{"compound": "monoclinic PdAuAg₄", "space_group": "C2/m, #12", "system": "(100) facet, slab thickness = 17.0 Å", "method": "PBEsol", "calculated bandgap energy [eV]": 0.00}
{"compound": "monoclinic Cs₂SnZn₂Te₄", "space_group": "C2/m, #12", "method": "N12-SX", "calculated bandgap energy [eV]": 0.98}
{"compound": "trigonal CdBiSb", "space_group": "P3m1, #156", "system": "(11-20) facet, slab thickness = 8.5 Å", "method": "PBEsol", "calculated bandgap energy [eV]": 0.00}
{"compound": "hexagonal SrZnOTe", "space_group": "P6₃mc, #186", "system": "(11-20) facet, slab thickness = 10.4 Å", "method": "HSE06", "calculated bandgap energy [eV]": 3.15}
{"compound": "orthorhombic Al₂B₃As₃Sb₂", "space_group": "Imm2, #44", "system": "(010) facet, slab thickness = 7.5 Å", "method": "rev-vdW-DF2", "calculated bandgap energy [eV]": 0.00}
{"compound": "tetragonal MgAgSn", "space_group": "I4/mmm, #139", "method": "HSE06", "calculated bandgap energy [eV]": 0.00}
{"compound": "trigonal LaScNi₂Sn₂", "space_group": "P-3m1, #164", "method": "HSE06", "calculated bandgap energy [eV]": 0.00}
{"compound": "tetragonal MgScNi", "space_group": "P4/mmm, #123", "system": "(110) facet, slab thickness = 4.5 Å", "method": "HSEsol", "calculated bandgap energy [eV]": 0.00}
{"compound": "orthorhombic La₄NiPt₅Mn₂Si₈", "space_group": "Fmm2, #42", "method": "HSE06", "calculated bandgap energy [eV]": 0.00}
{"compound": "trigonal Ta₂NbSiC₄", "space_group": "P3m1, #156", "method": "PBEsol", "calculated bandgap energy [eV]": 0.00}
{"compound": "Ta3MnRu2", "space_group": "P4/mmm", "system": "(110) surface, 6.4 Å film", "method": "r²SCAN", "calculated bandgap energy [eV]": 0.00}
{"compound": "tetragonal ZrCuSi₂", "space_group": "P4/nmm, #129", "system": "(100) facet, slab thickness = 5.5 Å", "method": "PBEsol", "calculated bandgap energy [eV]": 0.00}
{"compound": "BaEuH2Cl2", "space_group": "Imma", "method": "B3PW91", "remark": "doubtful", "calculated bandgap energy [eV]": 2.43}
{"compound": "triclinic Ni₆Fe₄CoPt", "space_group": "P1, #1", "method": "BEEF-vdW", "calculated bandgap energy [eV]": 0.00}
{"compound": "monoclinic Sn₄PtS₉Se", "space_group": "Cm, #8", "method": "HISS", "calculated bandgap energy [eV]": 2.39}
{"compound": "Y2CoAl", "space_group": "P4/mmm", "system": "(110) surface, 4.8 Å film", "method": "r²SCAN", "calculated bandgap energy [eV]": 0.00}
{"compound": "tetragonal GaB₄P₄Sb", "space_group": "I-4, #82", "method": "PBEsol", "calculated bandgap energy [eV]": 0.93}
{"compound": "Sc4AsTeSe3", "space_group": "Cm", "method": "HSE06", "calculated bandgap energy [eV]": 0.00}
{"compound": "orthorhombic NbMo₄", "space_group": "Fmmm, #69", "method": "HSE06", "calculated bandgap energy [eV]": 0.00}
{"compound": "tetragonal LaPd₂Sb₂", "space_group": "P4/nmm, #129", "system": "(100) facet, slab thickness = 9.3 Å", "method": "PBEsol", "calculated bandgap energy [eV]": 0.00, "measured": "bulk LaPd2Sb2 (P4/nmm): band gap 0 eV (a metal, no gap)"}
{"compound": "Ba2Mg2SiGe", "space_group": "Pmc21", "method": "HSE06", "calculated bandgap energy [eV]": 0.39}
{"compound": "SnGe3", "space_group": "Imm2", "system": "(010) surface, 6.8 Å film, hydrogen-capped", "method": "HISS", "calculated bandgap energy [eV]": 0.84}
{"compound": "rhombohedral NiAgCu₂", "space_group": "R3m, #160", "system": "(11-20) facet, slab thickness = 5.2 Å", "method": "PBEsol", "calculated bandgap energy [eV]": 0.00}
{"compound": "monoclinic VTaO₄", "space_group": "P2₁/c, #14", "system": "(010) facet, slab thickness = 4.7 Å", "method": "GAM", "remark": "doubtful: the gap is so narrow that the bands may be crossed or inverted", "calculated bandgap energy [eV]": 0.08}